Relaxed structures from a DFT study of interstitial Ru in MoS2 (R3m)

They can include metastable forms and reference structures, such as a clean host or a free molecule. Learned potentials proposed many of the starting structures, and made any amorphous part.

A periodic cell (Mo16RuS32, charge -2), relaxed in DD-RSH-CAM with forces of up to 0.15 eV/Å left:
49
Lattice="6.3508 -3.6667 -6.1949 0 7.3333 -6.1949 6.3508 3.6667 6.1949" pbc="T T T"
Mo 6.367 3.672 -12.325
S 6.361 3.679 -7.749
S 9.552 3.691 -7.724
S 7.982 6.423 -7.729
S 11.114 6.409 -7.624
Mo 7.917 -0.902 -6.228
Mo 6.348 1.836 -6.225
Mo 9.5 1.844 -6.23
Mo 4.763 4.589 -6.223
Mo 7.95 4.588 -6.202
Mo 3.169 7.307 -6.234
Mo 6.356 7.307 -6.235
Mo 11.113 4.559 -6.131
Mo 9.51 7.338 -6.131
S 4.762 0.928 -4.685
S 7.932 0.92 -4.688
S 3.181 3.665 -4.688
S 6.344 3.666 -4.688
S 4.763 6.423 -4.693
S 6.354 -1.796 -4.645
S 9.496 3.635 -4.646
S 1.622 6.404 -4.645
S 7.903 6.406 -4.646
S 11.113 6.41 -4.6
S 4.761 -0.92 -1.572
S 1.575 4.588 -1.57
S 7.949 4.588 -1.571
S 11.113 4.57 -1.554
S 9.513 7.346 -1.555
S 3.179 1.838 -1.545
S 6.343 1.838 -1.547
S 9.535 1.797 -1.528
S 12.691 1.796 -1.527
S 4.761 4.575 -1.545
S 6.322 7.358 -1.529
S 7.892 10.09 -1.533
Mo 4.761 2.746 -0.018
Mo 11.114 2.742 -0.006
Mo 7.958 2.765 -0.036
Mo 6.376 5.509 -0.036
Mo 9.529 5.502 -0.031
Mo 7.926 8.255 -0.006
S 9.52 1.87 1.548
S 7.943 4.586 1.507
S 6.379 7.301 1.548
S 3.084 1.786 1.578
S 6.437 1.788 1.575
S 4.762 4.676 1.578
Ru 4.762 2.739 2.59

A periodic cell (Mo16RuS32, charge +4), relaxed in DD-RSH-CAM:
49
Lattice="6.3508 -3.6667 -6.1949 0 7.3333 -6.1949 6.3508 3.6667 6.1949" pbc="T T T"
Ru 7.941 4.574 -9.093
S 6.316 3.62 -7.742
Mo 7.942 4.556 -6.254
Mo 3.178 1.808 -6.164
Mo 6.364 1.782 -6.228
Mo 1.589 4.559 -6.154
Mo 4.743 4.575 -6.232
Mo 3.183 7.306 -6.232
Mo 4.758 -0.937 -6.147
S 6.433 -1.895 -4.65
S 7.94 0.89 -4.675
S 6.354 3.647 -4.717
S 9.525 3.647 -4.714
S 3.193 3.655 -4.652
S 4.763 6.397 -4.684
S 7.94 6.392 -4.713
S 11.118 6.398 -4.682
S 4.78 0.907 -4.646
S 1.59 6.475 -4.649
S 4.751 -0.924 -1.573
S 7.94 -0.881 -1.55
S 1.59 4.539 -1.575
S 3.204 1.83 -1.536
S 12.677 1.83 -1.534
S 6.346 1.862 -1.512
S 9.535 1.862 -1.511
S 4.798 4.534 -1.513
S 11.083 4.533 -1.514
S 7.94 4.56 -1.501
S 3.215 7.286 -1.546
S 6.398 7.295 -1.515
S 9.481 7.295 -1.516
S 7.94 10.039 -1.534
Mo 6.326 -0.015 -0.032
Mo 9.554 -0.017 -0.031
Mo 1.59 2.73 -0.036
Mo 4.772 2.729 0.048
Mo 7.941 2.728 0.039
Mo 3.165 5.449 -0.032
Mo 6.352 5.475 0.032
Mo 4.786 8.242 -0.035
Mo 6.347 10.972 -0.036
S 3.098 1.771 1.544
S 4.75 4.574 1.549
S 6.337 7.321 1.544
S 6.351 1.794 1.553
S 9.53 1.794 1.553
S 7.941 4.564 1.576
S 4.779 2.741 4.624

A periodic cell (Mo16RuS32, charge +3, net moment 1 μB), relaxed in DD-RSH-CAM:
49
Lattice="6.3508 -3.6667 -6.1949 0 7.3333 -6.1949 6.3508 3.6667 6.1949" pbc="T T T"
Ru 7.939 4.567 -9.201
S 6.328 3.633 -7.789
Mo 6.367 1.792 -6.266
Mo 4.753 4.585 -6.265
Mo 7.94 4.564 -6.254
S 6.421 -1.889 -4.71
S 4.777 0.905 -4.697
S 7.939 0.889 -4.719
S 6.351 3.648 -4.736
S 9.527 3.647 -4.735
S 3.194 3.654 -4.694
S 4.761 6.403 -4.724
S 7.939 6.402 -4.739
S 11.117 6.403 -4.724
S 1.589 6.469 -4.712
S 4.754 -0.931 -1.625
S 7.939 -0.907 -1.599
S 3.199 1.828 -1.595
S 6.345 1.848 -1.571
S 9.534 1.848 -1.571
S 4.787 4.546 -1.566
S 11.091 4.546 -1.566
S 1.589 4.551 -1.62
S 7.939 4.569 -1.556
S 3.201 7.299 -1.593
S 6.383 7.305 -1.566
S 9.496 7.305 -1.566
S 7.939 10.034 -1.59
Mo 3.184 -0.025 -0.091
Mo 6.327 -0.02 -0.079
Mo 9.552 -0.021 -0.079
Mo 1.589 2.735 -0.089
Mo 3.162 5.459 -0.07
Mo 4.775 8.251 -0.069
Mo 4.771 2.732 -0.017
Mo 7.94 2.729 -0.026
Mo 11.108 2.732 -0.016
Mo 6.35 5.482 -0.019
Mo 9.53 5.483 -0.019
Mo 7.94 8.222 -0.01
S 3.109 1.777 1.483
S 6.353 1.796 1.494
S 9.526 1.797 1.494
S 4.752 4.571 1.498
S 7.94 4.56 1.518
S 6.335 7.321 1.501
S 4.774 2.735 4.571
S 6.328 5.494 4.601
Mo 6.345 3.642 6.105

A periodic cell (Mo16RuS32, charge +2, net moment 2 μB), relaxed in DD-RSH-CAM with forces of up to 0.15 eV/Å left:
49
Lattice="6.3508 -3.6667 -6.1949 0 7.3333 -6.1949 6.3508 3.6667 6.1949" pbc="T T T"
Ru 7.939 4.53 -9.174
S 6.294 3.624 -7.766
Mo 6.346 1.795 -6.252
Mo 7.939 4.547 -6.236
Mo 4.746 4.58 -6.233
S 6.39 -1.845 -4.741
S 4.766 0.888 -4.699
S 7.94 0.884 -4.726
S 3.185 3.646 -4.678
S 6.348 3.639 -4.713
S 9.531 3.639 -4.713
S 4.762 6.419 -4.715
S 7.939 6.397 -4.74
S 11.117 6.419 -4.714
S 1.59 6.485 -4.709
S 4.75 -0.945 -1.612
S 7.939 -0.939 -1.595
S 3.196 1.828 -1.616
S 6.353 1.828 -1.595
S 9.527 1.827 -1.594
S 1.588 4.58 -1.611
S 4.791 4.561 -1.58
S 7.94 4.575 -1.564
S 11.088 4.56 -1.579
S 3.232 7.292 -1.571
S 6.381 7.316 -1.553
S 9.497 7.315 -1.553
S 7.939 10.041 -1.578
Mo 3.187 -0.009 -0.087
Mo 6.329 -0.027 -0.081
Mo 9.55 -0.027 -0.08
Mo 1.59 2.745 -0.107
Mo 4.78 2.734 -0.055
Mo 11.101 2.733 -0.052
Mo 3.182 5.462 -0.058
Mo 7.94 2.722 -0.049
Mo 6.354 5.48 -0.022
Mo 9.526 5.48 -0.021
Mo 4.782 8.247 -0.038
Mo 7.94 8.229 0.004
S 3.142 1.823 1.451
S 6.353 1.8 1.474
S 9.526 1.8 1.476
S 7.939 4.547 1.507
S 4.762 4.555 1.494
S 6.343 7.313 1.516
S 4.778 2.722 4.584
S 6.332 5.494 4.581
Mo 6.343 3.657 6.109

A periodic cell (Mo16RuS32, charge +2), relaxed in DD-RSH-CAM with forces of up to 0.14 eV/Å left:
49
Lattice="6.3508 -3.6667 -6.1949 0 7.3333 -6.1949 6.3508 3.6667 6.1949" pbc="T T T"
Ru 7.939 4.558 -9.256
S 6.347 3.643 -7.781
Mo 6.371 1.795 -6.25
Mo 4.759 4.587 -6.249
Mo 7.94 4.564 -6.199
S 6.432 -1.897 -4.736
S 4.775 0.9 -4.694
S 7.94 0.878 -4.716
S 6.349 3.647 -4.709
S 9.53 3.647 -4.708
S 3.189 3.654 -4.69
S 4.749 6.41 -4.724
S 7.94 6.404 -4.711
S 11.13 6.41 -4.724
S 1.59 6.491 -4.742
S 4.774 -0.944 -1.623
S 7.939 -0.93 -1.59
S 3.202 1.832 -1.614
S 6.346 1.832 -1.569
S 9.533 1.832 -1.569
S 1.588 4.577 -1.62
S 4.776 4.557 -1.563
S 7.939 4.571 -1.558
S 11.102 4.556 -1.563
S 3.181 7.309 -1.586
S 6.371 7.311 -1.562
S 9.508 7.31 -1.562
S 7.939 10.027 -1.609
Mo 3.187 -0.023 -0.118
Mo 6.33 -0.027 -0.062
Mo 9.549 -0.027 -0.062
Mo 1.589 2.741 -0.113
Mo 3.158 5.462 -0.055
Mo 4.77 8.253 -0.054
Mo 4.768 2.73 -0.021
Mo 7.94 2.726 -0.03
Mo 11.112 2.73 -0.02
Mo 6.348 5.483 -0.021
Mo 9.532 5.483 -0.021
Mo 7.94 8.226 -0.013
S 3.097 1.769 1.458
S 6.352 1.801 1.494
S 9.526 1.801 1.495
S 4.753 4.566 1.5
S 7.939 4.559 1.515
S 6.339 7.321 1.505
S 4.754 2.723 4.573
S 6.325 5.499 4.582
Mo 6.343 3.644 6.078

A periodic cell (Mo16RuS32, charge +1, net moment 3 μB), relaxed in DD-RSH-CAM with forces of up to 0.25 eV/Å left:
49
Lattice="6.3508 -3.6667 -6.1949 0 7.3333 -6.1949 6.3508 3.6667 6.1949" pbc="T T T"
Ru 7.939 4.56 -9.137
S 6.303 3.621 -7.764
Mo 6.348 1.795 -6.243
Mo 4.745 4.568 -6.241
Mo 7.94 4.564 -6.23
S 6.379 -1.865 -4.747
S 4.763 0.892 -4.699
S 7.94 0.877 -4.718
S 3.174 3.647 -4.697
S 6.347 3.644 -4.714
S 9.532 3.644 -4.714
S 1.589 6.427 -4.744
S 4.746 6.408 -4.717
S 7.94 6.404 -4.715
S 11.133 6.408 -4.717
S 4.773 -0.942 -1.601
S 7.939 -0.879 -1.572
S 3.195 1.825 -1.613
S 6.355 1.831 -1.584
S 9.524 1.831 -1.583
S 1.588 4.577 -1.602
S 4.781 4.56 -1.582
S 7.939 4.564 -1.57
S 11.098 4.56 -1.581
S 3.224 7.287 -1.569
S 6.366 7.304 -1.58
S 9.513 7.304 -1.58
S 7.939 10.042 -1.61
Mo 3.182 -0.022 -0.097
Mo 1.589 2.737 -0.099
Mo 4.776 2.736 -0.051
Mo 11.105 2.736 -0.05
Mo 6.337 -0.006 -0.049
Mo 9.543 -0.006 -0.05
Mo 7.94 2.729 -0.037
Mo 3.181 5.462 -0.048
Mo 6.354 5.479 -0.036
Mo 9.526 5.479 -0.036
Mo 4.784 8.235 -0.047
Mo 7.94 8.218 -0.047
S 3.151 1.802 1.448
S 6.348 1.817 1.495
S 9.532 1.817 1.495
S 4.766 4.559 1.495
S 7.94 4.561 1.502
S 6.355 7.314 1.497
S 4.754 2.725 4.594
S 6.333 5.491 4.582
Mo 6.347 3.644 6.098
